Calculated properties

Task: estimate the GGA-PBEsol result for Ga₃PAs₂ [P3m1, no. 156].
Answer: elastic constant C13 34.82 GPa, elastic constant C33 154.2 GPa, elastic constant C44 41.00 GPa, Poisson's ratio (Hill average) 0.241, Vickers hardness (empirical estimate) 7.001 GPa and longitudinal speed of sound in a polycrystal 5.237 km/s

Q: What does DFT-LDA give for Na₂SnCSiO₇ [P2₁/m, no. 11]?
A: The calculated smallest direct gap is 3.127 eV.

Task: estimate the GGA-PBE result for LuHfCr7 [R-3m].
Answer: volume 14.5 Å³/atom

Task: estimate the PET-MAD-S 1.6 (machine-learned potential) result for NiAs-type PdTe (remark: without LO-TO splitting).
Answer: highest zone-center phonon 157 cm-1

Q: What does MACE-MPA-0 (machine-learned potential) give for MgIn₄P₄O [P4̄3m, no. 215] (remark: without LO-TO splitting)?
A: The highest zone-center phonon is 393 cm-1.

Q: What does r²SCAN give for Fe₃CoPt₈ [P2/m, no. 10] (remark: not the ground state)?
A: The density of states within about 0.4 eV of the Fermi level is 0.613 states/eV per atom, the spin polarisation near the Fermi level is -22.60 % and the largest spin moment on one atom is 3.484 μB.

Q: What does GGA-PBE give for Ga4Ge3 [C2/m]?
A: The volume is 20.2 Å³/atom.

Q: What does GGA-PBE give for a two-dimensional crystal of HfSnSe₂S₂ (-0.8% uniaxial strain in its plane, at right angles to a shortest lattice vector) (remark: doubtful)?
A: The work function is 6.02 eV.

Task: estimate the GGA-PBEsol result for orthorhombic-I HfO₂ [Pbca, no. 61].
Answer: lattice constant a 5.133 Å, lattice constant b 5.249 Å, lattice constant c 10.06 Å, density 10.31 g/cm³, mean distance to the nearest neighbour 2.081 Å and shortest distance from Hf to another atom 2.038 Å
When it is measured, a = 5.06, b = 10.017, c = 5.228 Å (diffraction, on the paper's own axes). When HfO2 (phase not stated) is measured, the density is 10 g/cm³.

Q: What does r²SCAN give for Pb₂Ni₃F₁₀ [C2/m, no. 12]?
A: The magnetic moment is 0.00 μB/atom.

Q: What does GGA-PBE give for NbTiMo₂Te₈ [Pmm2, no. 25]?
A: The calculated band gap is 0.00 eV.

Q: What does DFT-LDA give for Nb₂WO₆ [P4₂/mnm, no. 136] (remark: doubtful: it includes the strain energy of another functional's geometry)?
A: The formation energy is -2.76 eV/atom.

Task: estimate the GGA-PBE result for LiBSiO₄ [I4̄, no. 82] (on the lattice of LiBGeO4) (remark: doubtful).
Answer: hole mass (harmonic mean over directions) 2.529 m_e

Task: estimate the PET-OMat-S+D3(BJ) (machine-learned potential) result for a sheet of HfNI (-1% biaxial strain in its plane).
Answer: energy relative to the unstrained cell 2.968 meV/atom and mean in-plane stress, positive in tension -2.505 N/m

Task: estimate the GGA-PBEsol result for Lu2Si2O7 [Fd-3m].
Answer: electron effective mass 1.12 m_e

Q: What does PET-MAD-S 1.6 (machine-learned potential) give for AuCu3-type LaPd₃?
A: The lowest optical phonon at the zone centre (negative if imaginary) is 94.63 cm⁻¹.

Task: estimate the PET-OMat-S (machine-learned potential) result for Mn7Co [Pmmm].
Answer: formation energy -0.01 eV/atom

Task: estimate the GGA-PBE result for IrCo₃GeSi₃ [R3, no. 146] (remark: without LO-TO splitting).
Answer: highest zone-center phonon 391 cm-1

Q: What does r²SCAN give for spinel Y2CdS4 [Fd-3m] (+3% biaxial strain in the (001) plane, other dimensions held)?
A: The hole mass (harmonic mean over directions) is 0.636 m_e, the energy relative to the unstrained cell is 19.75 meV/atom and the mean in-plane stress, positive in tension is 3.910 GPa.

Task: estimate the rev-vdW-DF2 result for C [Fd3̄m, no. 227].
Answer: shear modulus (Hill average) 516.9 GPa, Young's modulus (Hill average) 1110 GPa, energy relative to the P63/mmc structure 42.54 meV/atom, Poisson's ratio (Hill average) 0.074 and Vickers hardness (empirical estimate) 78.04 GPa
As measured, C (Fd-3m) has a shear modulus of 540 GPa (diamond, 298 K, polycrystalline average), a Young's modulus of 1200 GPa (diamond, 298 K), a Poisson's ratio of 0.07 (diamond, 298 K) and a Vickers hardness of 7000 kgf/mm² (diamond).

Q: What does LAK give for Au5Sn [R32] (-1.5% biaxial strain in the (0001) plane)?
A: The density of states within about 0.2 eV of the Fermi level is 0.244 states/eV per atom.

Task: estimate the GGA-PBEsol result for cubic perovskite PbTiO₃ (started as Pmmm).
Answer: volume 12.1 Å³/atom
When PbTiO3 (P4mm) is measured, the volume is 12.68 Å³/atom (298 K, diffraction).

Task: estimate the MACE-MPA-0 (machine-learned potential) result for YInSiGeO₇ [P1, no. 1].
Answer: formation energy -2.58 eV/atom

Task: estimate the GGA-PBEsol result for Cs₂Cd₂Br₃F₃ [R3̄m, no. 166].
Answer: volume 25.1 Å³/atom

Task: estimate the GGA-PBE result for L12 TiPd3 [Pm-3m].
Answer: density 10.10 g/cm³, mean distance to the nearest neighbour 2.774 Å, lattice constant a 3.923 Å and mean distance from the Ti site to its 12 nearest neighbours 2.774 Å
When it is measured, a = 3.82 Å (diffraction).

Q: What does GGA-PBEsol give for 4H-SiC (-2.4% uniaxial strain along [0001])?
A: The lattice constant a is 3.087 Å, the lattice constant c is 9.839 Å, the density is 3.279 g/cm³, the mean distance to the nearest neighbour is 1.864 Å, the shortest distance from C to its first shell of neighbours is 1.861 Å and the longest distance from C to its first shell of neighbours is 1.881 Å.
Experiment gives unstrained SiC (4-layer polytype, P63mc) a density of 3.21 g/cm³ (ceramic, sintered, mixed 4H/6H, powder with 0.6 wt% O). Experiment gives unstrained SiC (4H, P63mc) a = 3.07 Å (300 K).

Task: estimate the GGA-PBEsol result for ilmenite-type LiNbO₃ [R3̄, no. 148] (-1.2% biaxial strain in the (0001) plane).
Answer: volume 10.8 Å³/atom
When unstrained LiNbO3 (R-3) is measured, the volume is 11.26 Å³/atom (diffraction).

Q: What does GFN1-xTB (tight binding) give for hexagonal GaN (+3% biaxial strain in the (11-20) plane, other dimensions held)?
A: The lowest optical phonon at the zone centre (negative if imaginary) is 98.47 cm⁻¹.

Q: What does GGA-PBEsol give for K2NaCl3 [P-3m1]?
A: The mean electronic relative permittivity is 2.400, the long-wavelength refractive index (mean over directions) is 1.549 and the birefringence (extraordinary less ordinary index) is 0.003.

Q: What does PBE+D3(BJ) give for WMo₃S₈ [Imm2, no. 44] (-0.75% uniaxial strain along [100])?
A: The volume is 17.2 Å³/atom.

Task: estimate the DFT-LDA result for Mg₂ZnO₃ [P3̄m1, no. 164] (remark: without LO-TO splitting).
Answer: highest zone-center phonon 634 cm-1

Q: What does GGA-PBE give for TiBiO₃ [Pm3̄m, no. 221]?
A: The calculated band gap is 0.00 eV.